Simulation summary

orthorhombic CaTiO3 (001) (slab thickness = 10.7 Å) was studied in r2SCAN, where its EA equals 3.25 eV.
Pb4SeS3 (No. 221) was studied in rVV10+SOC, where its shear modulus (VRH average) equals 27.83 GPa, its modulus of elasticity (Hill average) equals 71.00 GPa, its energy relative to the composition-weighted average of PbSe and PbS in their Fm-3m forms equals 9.523 meV atom⁻¹, its VRH Poisson's ratio equals 0.276, its longitudinal wave velocity of the polycrystalline aggregate equals 3.477 km/s and its polycrystalline transverse sound velocity equals 1.935 km/s.
The (010) surface of baddeleyite-type NbNO (P21/c) (5.0 Å film) was studied in r2SCAN (remark: doubtful: it includes the strain energy of another functional's geometry), where its surface energy σ equals 2.96 J/m^2.
Within r2SCAN, inverse perovskite Sc3InN is found to have a volume of 17.7 Å³/atom. Measurements on Sc3InN (Pm-3m) find a volume of 17.60 Å³/atom (diffraction).
HfZr3CN3 (No. 156) was studied in WC, where its DOS within ~0.4 eV of EF equals 0.263 states/eV per atom.
Within PBEsol, neutral antisite aluminum on the gallium sublattice (Al_Ga) (site 3 of 5) in Ga5AlAs6 (No. 156) (supercell size: 36 atoms, reference: pure elements) (remark: doubtful) is found to have a ΔEf of -0.25 eV.
Within PBEsol, cadmium replacing aluminum (Cd_Al) in InAlO3 (No. 155) (Cd doping level: 25%) is found to have a net spin magnetization integrated over the cell of 1.001 μB and a maximum local spin moment of 0.085 μB.
CuPt-ordered InGaSb2 (11-20) (slab thickness = 6.7 Å) was studied in PBEsol, where its work function Φ equals 4.61 eV.
Zn6SSe5 (No. 8) was studied in PBE, where its shortest interatomic distance equals 2.378 Å.
Within PBEsol+U, barium monoferrite (BaFe2S4) is found to have a maximum local spin moment of 3.474 μB.
Within PET-OMat-S (machine-learned potential), niobium replacing hafnium (Nb_Hf) (site 1 of 2) in Hf3C2N (No. 12) (site fraction 1/15) is found to have a ΔE_sub of 1.26 eV.
Within PBEsol, TiO2 (10-11) (No. 180) (slab thickness = 3.9 Å) is found to have a surface energy σ of 0.54 J/m^2. In the lab, TiO2 (rutile, P42/mnm) shows a mean surface energy of 2.2 J/m² (surface enthalpy).
Within PBEsol, arsenic replacing germanium (As_Ge) (site 2 of 6) in Ge3Si (No. 156) (As doping level: 1.85%) is found to have a theoretical E_LUMO − E_HOMO of 0.000 eV.
Within LDA (VWN), Ni (Fm-3m) is found to have a total magnetic moment per atom of 0.61 μB/atom. As measured, it has a saturation moment per atom of 0.6 μB (bulk value).
Cs2PbCdBr2Cl4 (No. 123) was studied in PBE, where its theoretical bandgap energy equals 1.87 eV.
L1₀-ordered AuAg was studied in PW91, where its DOS within ~0.2 eV of EF equals 0.245 states/eV per atom and its average Fermi velocity equals 11.59 10⁵ m/s.
Within HSE06@PBE, orthorhombic BaCl2 (001) (slab thickness = 14.0 Å) is found to have a theoretical bandgap energy of 6.43 eV.
Within LDA, a sheet of ZrTe5 (Cmcm) (2 layers) (remark: doubtful: the gap is so narrow that the bands may be crossed or inverted) is found to have a theoretical bandgap energy of 0.02 eV. When ZrTe5 (Cmcm) is measured, the band gap is 0.08 eV (monolayer, 2D topological insulator gap, at surface step edge).
InAuS3 (No. 9) was studied in PBEsol, where its mean bond length at the In site for 5-fold coordination equals 2.568 Å.
The (100) surface of SnSi2CGe2 (Imm2) (5.4 Å film) was studied in LDA, where its surface energy σ equals 0.92 J/m^2.
The (11-20) surface of GeSi3 (P3m1) (7.7 Å film, hydrogen-capped) was studied in PBEsol, where its E_vac − E_VBM equals 4.82 eV.
Ge substituting for In (next to 1 As and 3 P) in In2PAs (P3m1) (25% Ge) was studied in PBEsol, where its a equals 4.233 Å, its lattice constant c equals 6.654 Å, its average distance from the dopant site to its 4 nearest neighbors equals 2.483 Å and its volume change per atom equals -3.496 %.
A neutral bromine vacancy (V_Br) in K4Br3Cl (No. 229) (supercell size: 32 atoms, reference: pure elements) was studied in PET-OMat-S+D3(BJ) (machine-learned potential), where its ΔEf equals 4.00 eV.
Within r2SCAN, Hf2ZrTiO8 (No. 65) is found to have an a of 6.749 Å, a b of 6.751 Å and a lattice constant c of 6.328 Å.
Within PBE+D3(BJ), AuIn4 (001) (No. 68) (slab thickness = 9.6 Å) is found to have a work function Φ of 3.85 eV.
ZrTi2N3 (110) (No. 139) (slab thickness = 8.8 Å) was studied in RPBE, where its work function Φ equals 2.29 eV.
hcp Ir (10-10) (No. 194) (slab thickness = 9.5 Å) was studied in MEAM (force field), where its surface energy σ equals 2.86 J/m^2.
The (010) surface of FeB-type TiSi (Pnma) (7.3 Å film) was studied in r2SCAN, where its work function Φ equals 3.96 eV.
Within LDA, In2Te2S (010) (No. 8) (slab thickness = 6.4 Å) is found to have an E_vac − E_VBM of 5.40 eV.
Sc2GaAlN4 (No. 82) was studied in PET-OMat-S (machine-learned potential), where its elastic stiffness c44 equals 94.74 GPa and its VRH Poisson's ratio equals 0.323.
MgReN2 (11-20) (No. 194) (slab thickness = 4.3 Å) was studied in PBEsol, where its work function Φ equals 4.21 eV.
Within r2SCAN, K2PtC2 (11-20) (No. 164) (slab thickness = 5.1 Å) is found to have a surface energy σ of 0.34 J/m^2.